In the lab, CuSbS2 (Pnma) shows a band gap of 1.5 eV (approximate). Calculations on chalcostibite CuSbS2 with GLLB-SC yield a calculated band gap of 1.88 eV.
With HISS, we obtain for ordered Mg0.5Hg0.5S [P3m1, #156] a calculated band gap of 1.92 eV.
Experiment gives unstrained GeBi4Te7 (P-3m1) a band gap of 0.21 eV (powder, temperature dependence of resistivity in the intrinsic region). Calculations on GeBi4Te7 [P-3m1, #164] (-2.4% uniaxial strain along [11-20]) with DFT-LDA yield a calculated band gap of 0.24 eV.
Calculations on Cu2SiSe3 [Cmc21, #36] with B3LYP yield a calculated band gap of 1.78 eV.